First-principles data

With HSE, we obtain for Pt4In3Sn (Fmmm) (constrained to the Pt4In3Ga lattice) a theoretical band gap of 0.0 eV.

With non-SCC DFTB+LJ (tight binding), we obtain for C30H12O4 (P-1) (at 6 GPa) a theoretical band gap of 1.8 eV. When C30H12O4 (P-1) is measured, the optical gap is 2.2 eV (film, UV-vis absorption onset).

With GGA-PBEsol, we obtain for Ba3Bi2O7 (I4/mmm) (+3% biaxial strain in (001), no Poisson relaxation) a theoretical band gap of 0.0 eV.

With BEEF-vdW, we obtain for Pb3Ni2Se5 (Cmmm) a theoretical band gap of 0.0 eV.

With HSE, we obtain for Sr6Al2O (Fm-3m) (constrained to the Sr6In2O lattice) a theoretical band gap of 0.0 eV.

Calculations on Ca2Pd3AgIn4 (P-4m2) with LAK yield a theoretical band gap of 0.0 eV.

Calculations on Ba2ZnHgO4 (P2/m) with LDA+U yield a theoretical band gap of 2.1 eV.

With r2SCAN+D3(BJ), we obtain for Sr4CaCd (P4/mmm) a theoretical band gap of 0.0 eV.

Calculations on Al2Se3S2 (Cm) with r²SCAN yield a theoretical band gap of 2.0 eV.

With HSE, we obtain for MgCdZn2O4 (R3m) a theoretical band gap of 1.9 eV.

Calculations on Pb2SnS3 (Pmmn) (-1% (001) biaxial strain) with r²SCAN yield a theoretical band gap of 0.8 eV.

Calculations on Nb2MoS8 (C2/m) with r²SCAN yield a theoretical band gap of 0.0 eV.

Calculations on AlBi2Se4 (R-3m) (constrained to the InBi2Se4 lattice) with HSE yield a theoretical band gap of 0.0 eV.

With PBE0, we obtain for MgInAlTe4 (I-4) a theoretical band gap of 2.9 eV.

With r2SCANh+SOC, we obtain for AuHg2InS4 (Pmn21) a theoretical band gap of 1.6 eV.

With HSE06+D3, we obtain for GaSCl (Amm2) a theoretical band gap of 3.9 eV.